First-principles data

Measurements on OsSbS (P21/c) find a density of 10.35 g/cm³ (arsenopyrite type, 298 K, X-ray density). DFT (PBEsol) predicts that OsSbS in #14 has an a-axis lattice constant of 6.212 Å, a cell parameter along the b axis of 6.133 Å, a c of 6.219 Å, a mass per unit volume of 10.38 g/cm3, an average nearest-neighbor distance of 2.420 Å and a lattice angle β of the conventional cell of 111.6 degrees.
DFT (PBEsol) predicts that a W-on-Nb substitution in TaNb2CN2 in #187 (1 in 8) has an a-axis lattice constant of 2.952 Å, a c of 8.561 Å, a mean distance between the dopant and its 6 nearest neighbours of 2.206 Å and a relative change in mean atomic volume of -0.698 %.
DFT (PBEsol) predicts that CrVO3 in R3c has an a-axis lattice constant of 4.818 Å and a c of 13.94 Å.
DFT (PBE) predicts that HfSiC2 in #160 has an a-axis lattice constant of 3.310 Å and a c of 16.79 Å.
r2SCAN+D3(BJ) predicts that a Pb-on-Al substitution in ScAlSe3 in #156 (1 in 7) has an a-axis lattice constant of 3.898 Å, a c of 9.574 Å, a mean distance between the dopant and its 4 nearest neighbours of 2.827 Å and a relative change in mean atomic volume of 3.197 %.
DFT (PBEsol) predicts that TaRuCo2 in P4/mmm has an a-axis lattice constant of 3.697 Å and a c of 3.664 Å.
As measured, NaAlGe (P4/nmm) has a = 4.163, c = 7.415 Å (anti-PbFCl type, single crystal, single-crystal XRD). DFT (PBEsol) gives NaAlGe in #129 an a-axis lattice constant of 4.151 Å and a c of 7.369 Å.
DFT (PBEsol) predicts that an Al-on-Si substitution (site 2 of 4) in Ti3PtSi4 in #6 (6.25% Al) has an a-axis lattice constant of 4.982 Å, a cell parameter along the b axis of 3.732 Å, a c of 6.267 Å, a mean distance between the dopant and its 9 nearest neighbours of 2.660 Å and a relative change in mean atomic volume of 0.531 %.
DFT (PBE) gives InAlN2 in #160 an a-axis lattice constant of 3.330 Å and a c of 16.55 Å.
DFT (PBEsol) predicts that a W-on-Ti substitution in TiMoAl6 in #123 (under -1.2% of biaxial strain in the (001) plane, 1 in 4) has an a-axis lattice constant of 3.745 Å, a c of 8.418 Å, a mean distance between the dopant and its 12 nearest neighbours of 2.760 Å and a relative change in mean atomic volume of -0.488 %.
Measurements on Y2AlSi2 (Immm) find a = 4.05, b = 5.748, c = 8.663 Å (diffraction, on the paper's own axes). DFT (PBEsol) gives Y2AlSi2 in #71 an a-axis lattice constant of 4.050 Å, a cell parameter along the b axis of 5.659 Å, a c of 8.654 Å, a mass per unit volume of 4.370 g/cm3, an average nearest-neighbor distance of 2.665 Å and a shortest nearest-neighbor distance of 2.389 Å.
DFT (PBE) gives a Cu-on-Co substitution in SrCo2As2 in #139 (1 in 10) an a-axis lattice constant of 4.006 Å, a c of 11.56 Å, a mean distance between the dopant and its 4 nearest neighbours of 2.416 Å and a relative change in mean atomic volume of 0.758 %.
In experiments on FePt2Ni (P4/mmm), a = 3.871, c = 3.635 Å (ferronickelplatinum). DFT-LDA gives FePt2Ni in #123 (remark: not the ground state) an a-axis lattice constant of 3.781 Å and a c of 3.592 Å.
DFT (PBEsol) gives an As-on-Ge substitution in Ni4GeSi3 in #146 (1 in 4) an a-axis lattice constant of 6.352 Å, a c of 7.963 Å, a mean distance between the dopant and its 7 nearest neighbours of 2.485 Å and a relative change in mean atomic volume of 0.572 %.
DFT (PBEsol) predicts that Cd substituting for Al in Li3Al2 in R-3m (under +1% of biaxial strain in the (0001) plane ({111} on the underlying cubic axes), 1 in 14) has an a-axis lattice constant of 4.486 Å, a c of 14.06 Å, a mean distance between the dopant and its 14 nearest neighbours of 2.956 Å and a relative change in mean atomic volume of -0.210 %.
r2SCAN meta-GGA predicts that a Nb-on-vanadium substitution (14-fold site) in V5B2Si in #140 (10% Nb) has an a-axis lattice constant of 5.837 Å, a c of 10.77 Å, a mean distance between the dopant and its 14 nearest neighbours of 2.579 Å and a relative change in mean atomic volume of 3.410 %.
DFT (PBEsol) gives Ba3GaN3 in #176 an a-axis lattice constant of 7.940 Å, a c of 5.713 Å, a mass per unit volume of 5.577 g/cm3, an average nearest-neighbor distance of 2.235 Å and a shortest nearest-neighbor distance of 1.911 Å.
DFT (PBEsol) gives a Br-on-Te substitution in a sheet of In2TeSe (1 in 9) an a-axis lattice constant of 4.152 Å, a thickness between the outermost atoms of 5.520 Å, a mean distance between the dopant and its 3 nearest neighbours of 2.826 Å and a per-atom area change ΔA/A_0 of 0.226 %.
r2SCAN meta-GGA predicts that Ga2Al2SbPAs2 in #42 has an a-axis lattice constant of 8.125 Å, a cell parameter along the b axis of 8.130 Å and a c of 11.43 Å.
Experimentally, ScAuSn (F-43m) has a = 6.419 Å (X-ray diffraction). r2SCAN meta-GGA predicts that half-Heusler ScAuSn in F-43m has an a-axis lattice constant of 6.464 Å, a mass per unit volume of 8.868 g/cm3, an average nearest-neighbor distance of 2.799 Å and a shortest nearest-neighbor distance of 2.799 Å.
DFT (PBEsol) gives LiAg3 in P63/mmc (under +3% of biaxial strain in the (0001) plane) an a-axis lattice constant of 5.802 Å and a c of 4.539 Å.
DFT (PBEsol) predicts that a (10-10)-oriented slab of CrFe2 (about 10 Å thick ({211} on the underlying cubic axes)) has an a-axis lattice constant of 2.401 Å, a cell parameter along the b axis of 3.958 Å, an average nearest-neighbor distance of 2.360 Å and a thickness between the outermost atoms of 8.962 Å.
DFT (PBEsol) gives Ge2Sb2Se2Te3 in #8 an a-axis lattice constant of 13.15 Å, a cell parameter along the b axis of 5.832 Å, a c of 9.321 Å, a mass per unit volume of 6.072 g/cm3, an average nearest-neighbor distance of 2.752 Å and a lattice angle β of the conventional cell of 134.7 degrees.
DFT (PBEsol) gives B substituting for Zn in Ag2ZnO4 in I41/amd (1 in 4) an a-axis lattice constant of 5.719 Å, a c of 10.79 Å, a mean distance between the dopant and its 4 nearest neighbours of 1.508 Å and a relative change in mean atomic volume of -3.218 %.
DFT (PBE) gives a Sn-on-Al substitution in InGaAlAs3 in #156 (1 in 4) an a-axis lattice constant of 4.216 Å, a c of 10.29 Å, a mean distance between the dopant and its 4 nearest neighbours of 2.698 Å and a relative change in mean atomic volume of 3.115 %.
r2SCAN meta-GGA gives a Ge-on-Ga substitution (site 4 of 5) in Ga5As2Sb3 in #160 (20% Ge) an a-axis lattice constant of 4.271 Å, a c of 51.47 Å, a mean distance between the dopant and its 4 nearest neighbours of 2.612 Å and a relative change in mean atomic volume of 2.486 %.
Experiment gives NbPdSi (Pnma) a = 6.43, b = 3.767, c = 7.444 Å (Guinier powder X-ray diffraction, on the paper's own axes). DFT (PBEsol) predicts that NbPdSi in #62 has an a-axis lattice constant of 6.404 Å, a cell parameter along the b axis of 3.744 Å and a c of 7.413 Å.
DFT (PBEsol) predicts that Hf2ZrSn3N8 in #1 has an a-axis lattice constant of 6.507 Å, a cell parameter along the b axis of 6.507 Å and a c of 6.507 Å.
PBE+D3(BJ) predicts that W3S5Te in #8 has an a-axis lattice constant of 5.548 Å, a cell parameter along the b axis of 9.605 Å, a c of 6.547 Å, a mass per unit volume of 8.313 g/cm3, an average nearest-neighbor distance of 2.441 Å and a lattice angle β of the conventional cell of 106.0 degrees.
DFT (PBE) gives a Cd-on-Ga substitution in GaAl in #39 (1 in 16) an a-axis lattice constant of 4.587 Å, a cell parameter along the b axis of 4.487 Å, a c of 7.878 Å, a mean distance between the dopant and its 7 nearest neighbours of 2.822 Å and a relative change in mean atomic volume of 0.997 %.
DFT (PBEsol) gives a Cd-on-Ag substitution in NaCl-type AgCl (1 in 16) an a-axis lattice constant of 5.470 Å, a mean distance between the dopant and its 6 nearest neighbours of 2.688 Å and a relative change in mean atomic volume of 1.423 %.
In experiments on ZrO2 (P21/c), a = 5.145, b = 5.208 Å (monoclinic (baddeleyite), on the paper's own axes). DFT (PBE) predicts that m-ZrO2 has an a-axis lattice constant of 5.190 Å, a cell parameter along the b axis of 5.243 Å and a c of 5.379 Å.